Computed values

According to PBE+D3(BJ), GaIn3Se2Te2 (P3m1, trigonal) (+0.5% [1-100] uniaxial strain) has an a of 4.118 Å, a unit-cell edge length c of 16.87 Å, a ρ of 5.561 g/cm³, a mean nearest-neighbor separation of 2.678 Å, a shortest Ga nearest-neighbour distance of 2.606 Å and a longest Ga bond length in the first coordination shell of 2.694 Å.
According to DFT (PBEsol), Al2InN6Sc3 (P3m1, trigonal) (at 6 GPa) has an a of 3.065 Å, a unit-cell edge length c of 15.02 Å, a ρ of 5.270 g/cm³, a mean nearest-neighbor separation of 2.148 Å, a shortest Sc nearest-neighbour distance of 2.170 Å and a longest Sc bond length in the first coordination shell of 2.195 Å.
According to DFT (PBE), AlGaIn2N4 (Cm, monoclinic) (+1.5% [100] uniaxial strain) has an a of 12.55 Å, a lattice parameter b of 3.351 Å, a unit-cell edge length c of 5.870 Å, a ρ of 5.845 g/cm³, a mean nearest-neighbor separation of 1.994 Å and a shortest N nearest-neighbour distance of 1.935 Å.
According to DFT (PBEsol), Cu2In2SbSn (P-4m2, tetragonal) (+3% biaxial strain parallel to (001)) has an a of 4.635 Å, a unit-cell edge length c of 6.180 Å, a ρ of 7.468 g/cm³, a mean nearest-neighbor separation of 2.783 Å, a shortest In nearest-neighbour distance of 2.794 Å and a longest In bond length in the first coordination shell of 2.794 Å.
According to DFT (r2SCAN), O10Ta3V (Pm, monoclinic) (at 10 GPa) has an a of 3.830 Å, a lattice parameter b of 3.732 Å, a unit-cell edge length c of 12.56 Å, a ρ of 6.973 g/cm³, a mean nearest-neighbor separation of 1.841 Å and a shortest V nearest-neighbour distance of 1.604 Å.
According to DFT (PBE), Ru4Rh (I4/mmm) has an a of 2.692 Å, a unit-cell edge length c of 19.13 Å, a ρ of 12.15 g/cm³ and a mean nearest-neighbor separation of 2.662 Å.
According to DFT (PBE), Al2As2In3Sb3 (R3m, rhombohedral) (+1% biaxial strain parallel to (0001)) has an a of 4.488 Å, a unit-cell edge length c of 54.24 Å, a ρ of 4.810 g/cm³, a mean nearest-neighbor separation of 2.675 Å, a shortest Al nearest-neighbour distance of 2.480 Å and a longest Al bond length in the first coordination shell of 2.728 Å.
According to DFT (r2SCAN), B2 NiAl (Pm-3m) (at 1.5 GPa) has an a of 2.855 Å, a ρ of 6.114 g/cm³, a mean nearest-neighbor separation of 2.472 Å, a shortest Al nearest-neighbour distance of 2.472 Å, a longest Al bond length in the first coordination shell of 2.472 Å and a volume change of -0.828 %. In experiments on NiAl (B2, Pm-3m) at ambient pressure, the density is 5.98 g/cm³. In experiments on NiAl (Pm-3m) at ambient pressure, a = 2.88 Å.
According to DFT (PBEsol), Chevrel-phase Mo6S8Sn (+0.8% [0001] uniaxial strain) has an a of 9.032 Å, a unit-cell edge length c of 11.42 Å, a ρ of 5.870 g/cm³, a mean nearest-neighbor separation of 2.420 Å, a shortest Mo nearest-neighbour distance of 2.380 Å and a longest Mo bond length in the first coordination shell of 2.757 Å. In experiments on unstrained Mo6S8Sn (R-3), a = 9.174, c = 11.367 Å (powder, diffraction).
According to DFT (PBEsol), CuInO (Cmme, orthorhombic) has an a of 5.944 Å, a lattice parameter b of 8.503 Å, a unit-cell edge length c of 4.042 Å, a ρ of 6.319 g/cm³ and a mean nearest-neighbor separation of 1.992 Å.
According to DFT (PBEsol), Ru2TaTi (P4/mmm, tetragonal) has an a of 3.073 Å, a unit-cell edge length c of 6.255 Å, a ρ of 12.12 g/cm³, a mean nearest-neighbor separation of 2.660 Å, a shortest Ti nearest-neighbour distance of 2.643 Å and a longest Ti bond length in the first coordination shell of 2.643 Å.
At the PBE+U level, CoO7P2Tl2 (P-421m, tetragonal) shows an a of 8.073 Å and a unit-cell edge length c of 6.118 Å.
According to rev-vdW-DF2, Ge4SSe3 (Pm, monoclinic) has an a of 4.371 Å, a lattice parameter b of 3.840 Å, a unit-cell edge length c of 10.88 Å, a ρ of 5.088 g/cm³, a mean nearest-neighbor separation of 2.543 Å and a lattice angle β of the conventional cell of 90.36 °.
At the DFT (PBE) level, As4GeSiSn (P2, monoclinic) (-1% biaxial strain parallel to (001)) shows an a of 5.386 Å, a lattice parameter b of 11.22 Å, a unit-cell edge length c of 5.722 Å, a ρ of 4.984 g/cm³, a mean nearest-neighbor separation of 2.471 Å and a shortest Ge nearest-neighbour distance of 2.492 Å.
According to DFT (PBE), IrPt2 (Immm) (+1% biaxial strain in the (001) plane) has an a of 2.827 Å, a lattice parameter b of 3.953 Å, a unit-cell edge length c of 8.255 Å, a ρ of 20.96 g/cm³, a mean nearest-neighbor separation of 2.739 Å and a shortest Ir nearest-neighbour distance of 2.765 Å.
At the DFT (PBEsol) level, hexagonal close-packed Ni (non-spin-polarized) shows an a of 2.438 Å, a unit-cell edge length c of 4.024 Å, a ρ of 9.415 g/cm³ and a mean nearest-neighbor separation of 2.438 Å. Experiment gives Ni (cubic, Fm-3m) a density of 8.9 g/cm³ (293 K). Experiment gives Ni (α, hcp, P63/mmc) a = 2.49 Å.
According to DFT (PBE), CdZn7S8 (P3m1) has an a of 3.884 Å, a unit-cell edge length c of 25.54 Å, a ρ of 4.115 g/cm³, a mean nearest-neighbor separation of 2.365 Å, a shortest Cd nearest-neighbour distance of 2.495 Å and a longest Cd bond length in the first coordination shell of 2.549 Å.
According to PBE+D3(BJ), MoS8VW2 (Pmm2, orthorhombic) has an a of 3.150 Å, a lattice parameter b of 11.91 Å, a unit-cell edge length c of 5.462 Å, a ρ of 6.249 g/cm³ and a mean nearest-neighbor separation of 2.378 Å.
According to DFT (PBE), MoN (P63/mmc, hexagonal) (-2% biaxial strain parallel to (0001)) has an a of 2.798 Å, a unit-cell edge length c of 11.51 Å, a ρ of 9.356 g/cm³, a mean nearest-neighbor separation of 2.147 Å, a shortest Mo nearest-neighbour distance of 2.131 Å and a longest Mo bond length in the first coordination shell of 2.197 Å. Measurements on unstrained MoN (hexagonal) find a density of 9.18 g/cm³ (theoretical density).
According to DFT (r2SCAN), Ba2LaCu2TaO8 (P4/mmm) has an a of 3.973 Å, a unit-cell edge length c of 12.06 Å, a ρ of 7.410 g/cm³ and a mean nearest-neighbor separation of 2.146 Å. In the lab, it shows a = 3.967, c = 12.052 Å (diffraction).
According to DFT (PBEsol), Cl6Cs2Te (Fm-3m, cubic) (at 1 GPa) has an a of 10.17 Å, a ρ of 3.825 g/cm³ and a mean nearest-neighbor separation of 2.769 Å. Measurements on Cl6Cs2Te (Fm-3m) at ambient pressure find a = 10.467 Å (single crystal, 293 K, single-crystal X-ray diffraction). Measurements on Cl6Cs2Te (cubic, Fm-3m) at ambient pressure find a density of 3.51 g/cm³.
According to DFT (PBEsol), Fe (Fm-3m) (remark: doubtful) has an a of 3.420 Å, a ρ of 9.277 g/cm³ and a mean nearest-neighbor separation of 2.418 Å. As measured, it has a = 3.591 Å (γ, fcc, 295 K). As measured, Fe (Im-3m) has a density of 7.87 g/cm³ (at STP).
At the DFT (PBE) level, O5Ta2 (Cmmm, orthorhombic) (-1% [010] uniaxial strain) shows an a of 3.888 Å, a lattice parameter b of 13.01 Å, a unit-cell edge length c of 3.886 Å, a ρ of 7.466 g/cm³, a mean nearest-neighbor separation of 1.944 Å and a shortest Ta nearest-neighbour distance of 1.905 Å. Experiment gives unstrained O5Ta2 (phase not stated) a density of 8.2 g/cm³ (printed as specific gravity).
According to DFT (PBE), O8Ti3Zr (P1, triclinic) has an a of 4.933 Å, a lattice parameter b of 4.952 Å, a unit-cell edge length c of 5.298 Å, a ρ of 4.702 g/cm³ and a mean nearest-neighbor separation of 1.907 Å.